Calculations on monoclinic Ga4NbO8 (C2/m, monoclinic) with r²SCAN yield a volume of 11.5 Å³ per atom.
With r2SCAN0, we obtain for triclinic SrSc7In7HfF48 (P1, triclinic) a volume of 16.1 Å³ per atom.
With r2SCAN+rVV10, we obtain for tetragonal Ba2Ir9Al9 (P4/nmm, tetragonal) a volume of 18.0 Å³ per atom.
With r2SCAN+rVV10, we obtain for Pb2Ac2O7 (Imma) a volume of 15.8 Å³ per atom.
Calculations on orthorhombic Cu7Ag (Pmmm, orthorhombic) with r²SCAN yield a volume of 12.2 Å³ per atom.
Calculations on monoclinic ZnBe3Se4 (Cm, monoclinic) with r2SCAN+rVV10 yield a volume of 18.3 Å³ per atom.
Calculations on triclinic Ca12Ti11H2O33 (P1, triclinic) with r2SCAN+U yield a volume of 11.7 Å³ per atom.
With r²SCAN, we obtain for triclinic Gd4Mn3O12 (P-1, triclinic) a volume of 11.4 Å³ per atom.
Calculations on CaThB4C2 (R-3m) with r²SCAN yield a volume of 12.1 Å³ per atom.
Calculations on tetragonal CaNiGa (P4/nmm, tetragonal) with GGA-PBEsol yield a volume of 19.4 Å³ per atom.
With r²SCAN, we obtain for orthorhombic Mg3MoN4 (Pmn21, orthorhombic) a volume of 12.8 Å³ per atom.
Calculations on monoclinic Ba11Ca7B12N24 (C2/m, monoclinic) with r2SCAN+rVV10 yield a volume of 16.7 Å³ per atom.
With r2SCAN+D4, we obtain for monoclinic BiCuS2 (C2/m, monoclinic) a volume of 21.8 Å³ per atom. Experiment gives BiCuS2 (Pnma) a volume of 21.81 Å³/atom (diffraction).
With r²SCAN, we obtain for hexagonal Ca3AuSi4 (P-6, hexagonal) a volume of 22.6 Å³ per atom.
With r2SCAN+D4, we obtain for trigonal H6Si4O5 (P321, trigonal) a volume of 15.8 Å³ per atom.
With r²SCAN, we obtain for monoclinic CoPt2O (C2/m, monoclinic) a volume of 13.1 Å³ per atom.
Calculations on Sc6Nb21C26 (Fm-3m) with r²SCAN yield a volume of 11.6 Å³ per atom.
Calculations on orthorhombic Pd5PtSnSi2 (P212121, orthorhombic) with r²SCAN yield a volume of 15.4 Å³ per atom.
With r²SCAN, we obtain for hexagonal CsNbTe2 (P63/mmc, hexagonal) a volume of 31.2 Å³ per atom.
With GGA-PBEsol, we obtain for Ta6CN2 (P-31m) a volume of 13.2 Å³ per atom.
With r²SCAN, we obtain for orthorhombic V5B6 (Pmma, orthorhombic) a volume of 8.6 Å³ per atom.
With r²SCAN, we obtain for tetragonal TaNb4S4 (I4/m, tetragonal) a volume of 17.3 Å³ per atom.
With r2SCAN+U, we obtain for cubic LiGaMo4O8 (F-43m, cubic) a volume of 11.8 Å³ per atom.
Calculations on orthorhombic AgTa2Se4 (Pmm2, orthorhombic) with r²SCAN yield a volume of 24.3 Å³ per atom.
Calculations on AgCd4InTe2Se4 (C2) with r2SCAN+rVV10 yield a volume of 30.1 Å³ per atom.
With r²SCAN, we obtain for cubic HfCoAs (F-43m, cubic) a volume of 16.0 Å³ per atom.
With r2SCAN+rVV10, we obtain for hexagonal NaTaTe2 (P63/mmc, hexagonal) a volume of 24.9 Å³ per atom.
Calculations on tetragonal In2Se3 (I41/amd, tetragonal) with r2SCAN+rVV10 yield a volume of 27.1 Å³ per atom. Experimentally, In2Se3 (R-3m) has a volume of 27.85 Å³/atom (diffraction).
With r²SCAN, we obtain for tetragonal Nb3Be2 (P4/mbm, tetragonal) a volume of 14.2 Å³ per atom.
Calculations on α-VO(SO4) (P4/n) with r2SCAN+U+rVV10 yield a volume of 11.0 Å³ per atom. Measurements on it find a volume of 11.48 Å³/atom (diffraction).
With r2SCAN+rVV10, we obtain for rhombohedral HgSb2F12 (R-3, rhombohedral) a volume of 13.9 Å³ per atom.
Calculations on BaGd12Cu3O23F (P1) with HSE yield a volume of 14.1 Å³ per atom.